Computed values

Within HSE03+SOC, SrY3Zn2 in P4/mmm (on the lattice of SrCa3Zn2) is found to have a DOS near EF (about ±0.2 eV) of 1.108 states/eV per atom.

Within PET-MAD-S 1.6 (machine-learned potential), LaRuRhAs2 in I-4m2 (remark: without LO-TO splitting) is found to have a highest optical phonon frequency at Γ of 261 1/cm.

Zn3CdSSe2Te in P1 (+0.8% uniaxial strain along [001]) was studied in PBEsol, where its mean atomic volume equals 24.2 Å³/atom.

Within PBEsol, H4NiO2Br2 in C2/m is found to have an avg. NN distance at the Ni site (2 neighbors) of 1.987 Å.

In experiments on CdIn2O4 (Fd-3m), the volume is 13.75 Å³/atom (diffraction). Within LDA, cubic spinel cadmium indium oxide is found to have a mean atomic volume of 13.7 Å³/atom.

BeZnSeTe in Pmm2 (+1% uniaxial strain along [001]) was studied in DD-r2SCANH, where its calculated bandgap equals 2.61 eV.

HfNi2Si2 in I4/mmm (+2% uniaxial strain along [001]) was studied in MS-B86bl, where its DOS near EF (about ±0.2 eV) equals 0.559 states/eV per atom, its strain energy equals 2.596 meV atom⁻¹ and its uniaxial stress (tension positive) equals 3.094 GPa.

K4Pt2SeS3 in C2 was studied in r2SCAN, where its mean nearest-neighbour (NN) distance of selenium for a coordination number of 2 equals 2.480 Å and its mean nearest-neighbour (NN) distance of sulfur for a coordination number of 2 equals 2.377 Å.

Within r2SCAN, Zn8AgAu in P2/m is found to have an avg. NN distance at the Zn site (12 neighbors) of 2.767 Å.

Within r2SCAN, InAl3P3As in Amm2 (remark: without LO-TO splitting) is found to have a highest optical phonon frequency at Γ of 417 1/cm.

Within r2SCAN, InAl3O6 in R-3 is found to have a mean atomic volume of 10.0 Å³/atom.

Within PBEsol, CdIn2SnO6 in R-3 is found to have a formation energy of -1.49 eV/atom.